Computed values

| Formula | Space group | Case | Theory | Remark | Result | measured |
|---|---|---|---|---|---|---|
| chalcopyrite silver aluminum telluride | - | -0.8% biaxial strain in the (001) plane | rev-vdW-DF2 | - | hole mass (harmonic mean over directions) 0.244 m_e; energy relative to the unstrained cell 0.540 meV/atom; mean in-plane stress, positive in tension -0.348 GPa | - |
| LaYAl$_{2}$O$_{6}$ | #123 | - | MACE-MPA-0+D3(BJ) (machine-learned potential) | - | lowest optical phonon at the zone centre (negative if imaginary) -36.45 cm⁻¹ | - |
| Cd3HgTe4 | Cm | -1% biaxial strain in the (010) plane | PET-OMAD-S (machine-learned potential) | - | volume 34.0 Å³/atom | - |
| indium phosphide | - | - | PBE | - | density 4.579 g/cm³; mean distance to the nearest neighbour 2.580 Å; lattice constant a 5.958 Å; mean distance from the In site to its 4 nearest neighbours 2.580 Å | density = 4.79 g/cm³ (300 K), a = 5.869 Å (cubic) |
| Mn$_{2}$SeTe | #160 | no spin | LDA | doubtful | density of states within about 0.4 eV of the Fermi level 1.654 states/eV per atom | - |
| rock-salt LiCl | Fm-3m | - | PET-OMat-S (machine-learned potential) | - | volume 17.0 Å³/atom | volume = 17.00 Å³/atom (diffraction) |
| In$_{2}$Mn$_{2}$N$_{3}$Cl$_{3}$ | #187 | - | r²SCAN | - | magnetic moment 0.70 μB/atom | - |
| wurtzite AlAs | P63mc | - | PW91 | - | computed band gap 1.66 eV | AlAs (F-43m): band gap = 2.17 eV (298 K) |